Simulation summary

RPBE predicts that manganese niobate (Pbcn) (remark: of the electrons alone, at long wavelengths) has a refractive index of 2.49 and a birefringence of 0.155. In experiments on Nd2Te3 (phase not stated), the formation enthalpy is -190 kcal/mol, or -1.65 eV/atom (298 K). RPBE gives neodymium sesquitelluride (Pnma) a formation energy of -1.4 eV/atom. Experiment gives SrClF (P4/nmm) a = 4.126, c = 6.958 Å. HSEsol predicts that matlockite-type strontium chlorofluoride (P4/nmm) has a lattice constant a of 4.079 Å and a lattice constant c of 6.903 Å. r2SCAN meta-GGA predicts that SmBiW2O9 (Pnma) has a formation energy of -2.5 eV/atom. Measurements on Mg(OH)2 (P-3m1) find a formation enthalpy of -924.54 kJ/mol (298.15 K). MACE-MPA-0 (a learned potential that was trained on PBE), at its own relaxed structure and not DFT's predicts that brucite magnesium dihydroxide (P-3m1) has a formation energy of -1.7 eV/atom. Experiment gives BiSbO4 (C2/c) a highest zone-centre phonon of 783 cm⁻¹ (powder, Raman). PBE+D3 predicts that kyawthuite (bismuth antimonate) (C2/c) (remark: without LO-TO splitting) has a highest zone-center phonon of 724 cm-1. BLYP gives BaLa2ZnO5 (I4/mcm) a formation energy of -2.9 eV/atom. As measured, CeRu4P12 (Im-3) has a = 8.038 Å (X-ray diffraction). r2SCAN-L gives skutterudite CeRu4P12 a lattice constant a of 8.093 Å. Experimentally, NiO (Fm-3m) has a bulk modulus of 192 GPa (low-pressure distorted rock salt, powder, 295 K, synchrotron XRD in diamond anvil cell). r2SCANh predicts that rock-salt nickel(II) oxide has a bulk modulus of 222 GPa. RPBE gives Tl4Nb2S11 (P-1) (remark: it relaxed far from the starting structure) a formation energy of -0.6 eV/atom. DFT (PBEsol) predicts that Li2In2GeSe6 (Cc) has a formation energy of -0.7 eV/atom. revPBE gives CsTi3Bi5 (P6/mmm) a formation energy of -0.3 eV/atom.